Crystal; Symmetry; System; Method; Remark; Result; lab value
NbIr3; Pm-3m; -; r2SCAN+rVV10; -; "DOS near EF (about ±0.2 eV) 0.346 states/eV per atom; average electron speed at the Fermi level 6.443 10⁵ m/s; Hill shear modulus 221.4 GPa; modulus of elasticity (Hill average) 547.4 GPa; elastic constant C11 571.1 GPa; elastic constant C12 233.0 GPa"; -
Ru5Cu3; Im-3m; -; DFT (PBEsol); -; atomic volume 13 Å³ per atom; -
Ir2CoNi5Si8; Pm; (001) in-plane biaxial strain of +1.5%; PET-OMat-S (machine-learned potential); -; atomic volume 13 Å³ per atom; -
Al5PAs4; I-4; (001) in-plane biaxial strain of -1.5%; DFT (PBEsol); -; "lattice parameter along the a axis 8.780 angstrom; unit-cell edge length c 5.723 angstrom; mass density 3.505 g/cm^3; mean NN distance 2.406 angstrom; d_min(As–first shell) 2.443 angstrom; longest As bond length in the first coordination shell 2.448 angstrom"; -
LaAl6; Pm-3m; -; DFT (PBEsol); -; atomic volume 31 Å³ per atom; -
KLaSn2O6; Amm2; -; SevenNet-0+D3(BJ) (machine-learned potential); -; formation energy per atom -2.3 eV/atom; -
LuAgS2; I41/amd; -0.8% biaxial strain in the (100) plane; DFT (PBEsol); -; theoretical VBM–CBM gap 0.6 eV; -
La2NCl3; Ibam; biaxially strained by +1% in the (001) plane, cell otherwise fixed; DFT (PBEsol); -; theoretical VBM–CBM gap 3.4 eV; -
Ge3Si5; Cm; uniaxial strain ∥ [100]: +0.75%; PET-OMat-S (machine-learned potential); without LO-TO splitting; ω_max(Γ) 477 1/cm; -
InBP2; P3m1; uniaxial strain ∥ [0001]: +3%; MACE-MPA-0 (machine-learned potential); -; "E(ε) − E(0) 4.236 meV/atom; uniaxial stress (+ tensile, − compressive) 2.137 GPa"; -
L12 Ni3Fe; Pm-3m; +1% biaxial strain in the (001) plane; LAK; -; total magnetic moment per atom 1.4 μB/atom; unstrained Ni3Fe (Cu3Au type, Pm-3m): saturation moment per atom 1.2 μB (0 K, ordered state)
zinc-blende SiGe; -; -; DFT (PBEsol); -; "Hill shear modulus 57.17 GPa; modulus of elasticity (Hill average) 138.8 GPa; elastic constant C11 137.8 GPa; elastic constant C12 52.42 GPa; elastic constant C44 69.50 GPa"; -
hexagonal WSi2; -; -; r2SCAN meta-GGA; -; "Hill shear modulus 165.9 GPa; modulus of elasticity (Hill average) 403.9 GPa; elastic constant C11 465.8 GPa; elastic constant C12 82.53 GPa; elastic constant C13 149.4 GPa; elastic constant C33 448.6 GPa"; WSi2 (I4/mmm): shear modulus 204 GPa, Young's modulus 468 GPa
NbTaCSi; R3m; -; MACE-MPA-0 (machine-learned potential); -; "elastic constant C44 40.53 GPa; ν (Hill average) 0.365; vL (polycrystal) 5.194 km/s; transverse elastic wave velocity in the polycrystal 2.397 km/s; elastic-constant Debye temperature TD 331.5 K"; -
NaFe2F7; Cmmm; -; r2SCAN meta-GGA; -; maximum local spin moment 4.240 μB; -
Ga6AsN5; P31m; (0001) in-plane biaxial strain of -0.8%; GFN1-xTB (tight binding); -; "E(ε) − E(0) 1.101 meV/atom; direction-averaged in-plane stress σip (positive for tension) -1.565 GPa"; -
IrO2; Fm-3m; in the HfO2 lattice; SevenNet-0 (machine-learned potential); -; "vL (polycrystal) 5.120 km/s; transverse elastic wave velocity in the polycrystal 2.454 km/s; elastic-constant Debye temperature TD 370.6 K"; -
Ge2ZrSnO6; R3m; P = 9 GPa; HSE06@PBE; -; theoretical VBM–CBM gap 3.8 eV; -
YCuOS; Pmm2; -; revPBE; doubtful: the gap is so narrow that the bands may be crossed or inverted; theoretical Eg (direct) 0.446 eV; -
LaYAl2O6; R32; +1% biaxial strain in the (0001) plane; MACE-MPA-0 (machine-learned potential); -; atomic volume 11 Å³ per atom; -
ZrSiC2; P6_3mc; biaxially strained by +2.4% in the (0001) plane, cell otherwise fixed; DFT (PBE); -; directional harmonic mean hole mass ⟨1/mh*⟩⁻¹ 0.839 m0; -
SrCrAlO4; C2; -; PBE+U; -; atomic volume 15 Å³ per atom; -
zinc-blende AlAs; F-43m; +1% biaxial strain in the (111) plane; HSE06@PBE; -; theoretical Eg (direct) 2.340 eV; unstrained AlAs (F-43m): smallest direct gap 3.01 eV (300 K)
PbCd3Te4; R3m; -; SevenNet-0 (machine-learned potential); -; formation energy per atom -0.4 eV/atom; -
La2Ru6InSi3; Pmm2; +3% uniaxial strain along [001]; DFT (PBEsol); -; "DOS near EF (about ±0.4 eV) 0.810 states/eV per atom; uniaxial stress (+ tensile, − compressive) 2.100 GPa"; -
perovskite TiFeO3; Pnma; +2% biaxial strain in the (100) plane; revPBE; not the ground state; total magnetic moment per atom 0.8 μB/atom; -
Al3N2P; P3m1; -; optB86b-vdW; doubtful: it includes the strain energy of another functional's geometry; formation energy per atom -1.0 eV/atom; -
TiTaO4; P-4m2; in the YTaO4 lattice; r2SCAN meta-GGA; -; total magnetic moment per atom 0.2 μB/atom; -
rutile TiO2; -; -; AM05; -; atomic volume 10 Å³ per atom; volume 10.40 Å³/atom (diffraction)
Hf2CSn MAX phase; -; -; DFT (PBE); -; "lattice parameter along the a axis 3.341 angstrom; unit-cell edge length c 14.49 angstrom; mass density 11.56 g/cm^3; mean NN distance 2.483 angstrom"; a = 3.32, c = 14.388 Å, density 11.8 g/cm³
SnGe2N4; Imma; (001) in-plane biaxial strain of +1.5%; DFT-LDA; -; directional harmonic mean hole mass ⟨1/mh*⟩⁻¹ 0.736 m0; -
InGa2AlO6; R3; -; HSE06@PBE; -; theoretical VBM–CBM gap 4.3 eV; -